Calculated properties

When Fe3Co4H (space group I4/mmm) is calculated with DFT (PBE), the atomic volume is 10 Å3/atom.
When CsAlSe2O8 (space group P-3, #147) is calculated with DFT (r2SCAN), the atomic volume is 16 Å3/atom.
When orthorhombic palladium disulfide (space group Pbca, #61) is calculated with optB86b-vdW, the atomic volume is 19 Å3/atom. In the lab, it shows a volume of 18.99 Å³/atom (diffraction).
We ran DFT (r2SCAN) on SnCuLi2 (space group F-43m, #216) and found that its atomic volume is 15 Å3/atom. Experimentally, SnCuLi2 (F-43m) has a volume of 15.49 Å³/atom (diffraction).
When PdGeS3 (space group C2/m, #12) is calculated with r²SCAN+rVV10, the atomic volume is 21 Å3/atom.
We ran DFT (r2SCAN) on KPtC3N3 (space group C2, #5) and found that its atomic volume is 20 Å3/atom.
When MgYbGe (space group Pnma, #62) is calculated with DFT (r2SCAN), the atomic volume is 22 Å3/atom.
When CaScO4B (space group P21/m, #11) is calculated with DFT (r2SCAN), the atomic volume is 12 Å3/atom. When CaScO4B (Pnma) is measured, the volume is 11.65 Å³/atom (296 K, diffraction).
We ran DFT (r2SCAN) on AlBeAc3S7 (space group P63, #173) and found that its atomic volume is 24 Å3/atom.
When Cu3TaMg2P4 (space group P-42m, #111) is calculated with DFT (LDA), the atomic volume is 18 Å3/atom.
When Li2IBr (space group P4/nmm) is calculated with r²SCAN+D4, the atomic volume is 24 Å3/atom.
We ran DFT (r2SCAN) on VTiSiC (space group P-3m1, #164) and found that its atomic volume is 12 Å3/atom.
We ran DFT (r2SCAN) on zinc orthosilicate (space group R-3, #148) and found that its atomic volume is 12 Å3/atom. Experiment gives it a volume of 12.42 Å³/atom (diffraction).
When ScHgCsI6 (space group F-43m, #216) is calculated with r²SCAN+rVV10, the atomic volume is 45 Å3/atom.
When RbCl3 (space group I4/mcm, #140) is calculated with DFT (r2SCAN), the atomic volume is 32 Å3/atom.
When Ca2Na2Br3Cl3 (space group P1, #1) is calculated with DFT (r2SCAN), the atomic volume is 29 Å3/atom.
When Cd2SrSb2 (space group P-3m1, #164) is calculated with DFT (r2SCAN), the atomic volume is 31 Å3/atom. In experiments on it, the volume is 30.04 Å³/atom (diffraction).
We ran DFT (r2SCAN) on Ga2Ba3Si2 (space group Immm, #71) and found that its atomic volume is 31 Å3/atom.
When SnKP (space group P3m1, #156) is calculated with r²SCAN+rVV10, the atomic volume is 29 Å3/atom.
We ran HSE06+D3 on AlInTe2 (space group R3m, #160) and found that its atomic volume is 31 Å3/atom.
We ran DFT (r2SCAN) on KCuCl2 (space group I4/mcm) and found that its atomic volume is 26 Å3/atom.
We ran r²SCAN+rVV10 on WCd2S4Cl2 (space group C222, #21) and found that its atomic volume is 27 Å3/atom.
When Si2HI (space group P3m1, #156) is calculated with r²SCAN+rVV10, the atomic volume is 23 Å3/atom.
When double perovskite Ba2ScNbO6 (space group Fm-3m) is calculated with DFT (r2SCAN), the atomic volume is 14 Å3/atom.
We ran DFT (r2SCAN) on SnAgPd2 (space group Fm-3m, #225) and found that its atomic volume is 17 Å3/atom.
We ran DFT (r2SCAN) on copper(I) aluminate (space group R-3m, #166) and found that its atomic volume is 9 Å3/atom. In experiments on CuAlO2 (R-3m), the volume is 10.04 Å³/atom (diffraction).
We ran DFT (PBEsol) on PbTlSe2 (space group P4/mmm, #123) and found that its atomic volume is 27 Å3/atom.
We ran DFT (r2SCAN) on Sr2Th2Cu4Si (space group P-3m1) and found that its atomic volume is 26 Å3/atom.
We ran DFT (r2SCAN) on AlPtY (space group Pnma, #62) and found that its atomic volume is 20 Å3/atom.
We ran DFT (r2SCAN) on BiLaHI2 (space group R-3m, #166) and found that its atomic volume is 34 Å3/atom.
We ran r²SCAN+rVV10 on PdAgCs2I5 (space group Amm2, #38) and found that its atomic volume is 41 Å3/atom.
We ran r²SCAN+rVV10 on ZnP3S3 (space group P-1, #2) and found that its atomic volume is 22 Å3/atom.